Formula, Symmetry, Case, Theory, Remark, Result, lab value
Ag4Cd3Sc, "Im-3m, no. 229", -, PET-OMat-S (machine-learned potential), -, cell volume per atom 19.8 A^3/atom, -
Mn3FePd3Ni, Imm2, -1.5% uniaxial strain along [100], PBEsol, not the ground state, a 3.866 Å; b 3.920 Å; lattice constant c 14.14 Å; crystal density 9.281 g/cm^3; mean nearest-neighbor separation 2.594 Å; shortest Mn–neighbor distance in the first coordination shell 2.565 Å, -
LiNbO3-type LiO3Ta, -, -, PBE, -, heat of formation -2.73 eV/atom, "formation enthalpy = -1419.2 kJ/mol (hexagonal, 298 K)"
FeNi, "C2/m, no. 12", -, PBEsol, -, cell volume per atom 10.8 A^3/atom, FeNi (P4/mmm): volume = 11.49 Å³/atom (diffraction)
CoFe3NiPt3, "P2/m, no. 10", -, MACE-MPA-0 (machine-learned potential), -, heat of formation -0.15 eV/atom, -
Ag5As, "R32, no. 155", -, AM05, -, density of states at the Fermi level 0.262 states/eV per atom, -
Ga2SSe, -, "freestanding sheet, isotropic in-plane strain of -0.5%", RPBE, -, strain energy E_s -0.147 meV per atom; avg. in-plane σ_2D (tension > 0) -0.438 N/m, -
Ge2SiSn, "C2/m, no. 12", +2% equibiaxial strain in (001), GFN1-xTB (tight binding), -, cell volume per atom 26.0 A^3/atom, -
AsB2N, "R3m, no. 160", -, GFN1-xTB (tight binding), -, cell volume per atom 9.7 A^3/atom, -
TiO2, P3221, -1.2% biaxial strain in the (11-20) plane, GFN1-xTB (tight binding), doubtful, harmonic average of the effective mass of holes over crystal directions 2.670 m_e, "unstrained TiO2 (anatase, I41/amd): hole mass = 0.8 m_e"
GeO8Zr3, "I-42m, no. 121", -, PBE, -, calculated smallest direct gap 4.142 eV, -
Ga5InN6, "Cm, no. 8", "biaxially strained by +4.5% in the (001) plane, cell otherwise fixed", PBEsol, -, mean nearest-neighbor separation 2.007 Å; shortest N–neighbor distance in the first coordination shell 1.977 Å; maximum first-shell bond length around nitrogen 2.186 Å, -
hexagonal NiSb, -, -, PBE, -, DOS within ~0.2 eV of E_F 0.539 states/eV per atom; Fermi velocity averaged over the Fermi surface 5.951 10⁵ m/s, -
cubic Cl3CsHg, -, -, PET-OMat-S (machine-learned potential), -, bulk modulus K 27 GPa, -
InN5Sc2Y2, "Cm, no. 8", -, PBEsol, -, heat of formation -1.51 eV/atom, -
Al8As4NSb3, "P3m1, no. 156", -, PET-OMat-S (machine-learned potential), -, cell volume per atom 24.1 A^3/atom, -